First-principles data

Crystal; Symmetry; Case; Method; Remark; Result; experiment
cubic ordered CdTe₀.₇₅Se₀.₂₅; P4̄3m; biaxially strained by -3% in the (111) plane; PET-OMAD-S (machine-learned potential); -; "strain-induced change in total energy 13.34 meV/atom; average in-plane normal stress (+ tensile, − compressive) -2.212 GPa"; -
CaZnCl₄; -; freestanding sheet; PBE+D3(BJ); -; CBM depth below vacuum 3.75 eV; -
gray antimony (Sb); -; biaxially strained by +2% in the (0001) plane; SevenNet-0 (machine-learned potential); without LO-TO splitting; ω_max(Γ) 127 cm-1; unstrained Sb (rhombohedral beta-phase (grey arsenic type), R-3m): highest zone-centre phonon = 149.2 cm⁻¹ (Raman spectroscopy)
rhombohedral HfSnO₄; R3̄m; -; GGA-PBEsol; -; "calculated density 9.263 g/cm^3; average nearest-neighbour interatomic distance 2.172 Å; lattice parameter a 3.518 Å; lattice parameter c 18.12 Å; mean bond length between the Sn site and its 8 nearest neighbours 2.199 Å"; -
trigonal W₂MoO₉; P3̄m1; -; HSE06@PBE; -; calculated bandgap 1.94 eV; -
Fe3NiO4; Pmmm; +1% biaxial strain in the (001) plane; PET-OMat-S (machine-learned potential); -; atomic volume 10.4 Å³ per atom; -
monoclinic ordered PtIrSi₀.₅Ge₁.₅; Pm; with the lattice vectors of Pt₂Ni₂SiGe₃; r²SCAN; -; N(E) within ~0.2 eV of EF 0.135 states/eV per atom; -
LiAuI4; P21/c; +1% biaxial strain in the (001) plane; PBE+D3(BJ); -; atomic volume 32.3 Å³ per atom; unstrained LiAuI4 (P21/c): volume = 33.09 Å³/atom (diffraction)
tetragonal WCrN; P4/nmm; with the lattice vectors of NbCrN; GGA-PBE; -; N(E) within ~0.2 eV of EF 0.541 states/eV per atom; -
tetragonal ZrNb₅CN₅; P4mm; +1.6% uniaxial strain parallel to [001]; MACE-MPA-0 (machine-learned potential); -; "strain-induced change in total energy 2.775 meV/atom; uniaxial normal stress (compression negative) 4.740 GPa"; -
CoNiSi4; R-3m; -1% biaxial strain in the (0001) plane; LDA (VWN); -; N(E) within ~0.2 eV of EF 0.177 states/eV per atom; -
PbSiCTe; R3m; at 3 GPa; rVV10; -; atomic volume 25.0 Å³ per atom; -
tetragonal tricadmium silicate; P4/nmm; biaxially strained by +0.5% in the (001) plane; GGA-PBEsol; -; "strain-induced change in total energy 0.201 meV/atom; average in-plane normal stress (+ tensile, − compressive) 0.610 GPa"; -
tetragonal WCoAl₂; P4/mmm; -; GGA-PBEsol; -; "N(E) within ~0.2 eV of EF 0.526 states/eV per atom; mean Fermi velocity ⟨vF⟩ 4.202 10⁵ m/s"; -
TaNbN2; P-6m2; +1% biaxial strain in the (0001) plane; GGA-PBEsol; -; "N(E) within ~0.2 eV of EF 0.204 states/eV per atom; mean Fermi velocity ⟨vF⟩ 4.518 10⁵ m/s"; -
CrSBr; -; sheet; GGA-PBE; -; ionization potential 5.59 eV; -
trigonal ordered Ge₀.₇₅Si₀.₂₅; P3m1; -1.5% uniaxial strain parallel to [0001]; PET-MAD-S 1.6 (machine-learned potential); -; lowest optical phonon frequency at Γ (imaginary shown as negative) 70.59 cm-1; -
orthorhombic HfMnSi₂; Pmn2₁; -; DFT-LDA; -; "N(E) within ~0.2 eV of EF 0.453 states/eV per atom; spin polarization near the Fermi level 43.15 %; largest local spin magnetic moment μ_spin 0.990 μ_B"; -
orthorhombic Mg₂ZnO₃; Immm; biaxially strained by +2% in the (010) plane; revPBE; -; atomic volume 10.3 Å³ per atom; -
Ta10Ge5Si; Fmm2; -; MACE-MPA-0 (machine-learned potential); without LO-TO splitting; ω_max(Γ) 401 cm-1; -
tetragonal AuAgCu₂; P4/mmm; -; EAM (force field); -; B0 126 GPa; -
tetragonal potassium tetrachloropalladate; P4/mmm; biaxially strained by +1.2% in the (100) plane; GGA-PBEsol; -; CBM effective mass 1.01 m_e; -
monoclinic PtNi₅Ge₂Si₄; Pm; biaxially strained by +1.5% in the (010) plane; GGA-PBEsol; -; "maximum distance from Si to its first-shell neighbors 2.780 Å; out-of-plane strain normal to (010) -2.202 %"; -
monoclinic B₈N₇P; Cm; +1.6% uniaxial strain parallel to [100]; RPBE; -; calculated direct band gap 0.822 eV; -
rhombohedral CaZrNP; R3m; -; PET-OMAD-S (machine-learned potential); -; lowest optical phonon frequency at Γ (imaginary shown as negative) 140.7 cm-1; -
Ge2SSe; R3m; -; MACE-MPA-0 (machine-learned potential); without LO-TO splitting; ω_max(Γ) 234 cm-1; -
antifluorite Na2S; Fm-3m; +1.6% biaxial strain in the (001) plane; DFT-LDA; -; lowest optical phonon frequency at Γ (imaginary shown as negative) 188.2 cm-1; -
trigonal ordered Hg₀.₂₅Cd₀.₇₅S₀.₅Te₀.₅; P3m1; -; GGA-PBEsol; -; atomic volume 29.5 Å³ per atom; -
orthorhombic PbGeSSe; Pmn2₁; +1.5% shear deformation between [001] and [100]; GGA-PBE; -; calculated direct band gap 0.434 eV; -
trigonal ordered Si₁.₅Ge₀.₅C; P3m1; at a pressure of 6 GPa; GFN1-xTB (tight binding); doubtful: the average over energy may be far from the value at the Fermi level itself, and can even change the other way; N(E) within ~0.4 eV of EF 0.287 states/eV per atom; -
YOCl; -; sheet; GGA-PBEsol; -; ionization potential 7.26 eV; -
cubic PtCuGa; F4̄3m; -; GGA-PBEsol; -; "N(E) within ~0.2 eV of EF 0.418 states/eV per atom; mean Fermi velocity ⟨vF⟩ 9.099 10⁵ m/s"; -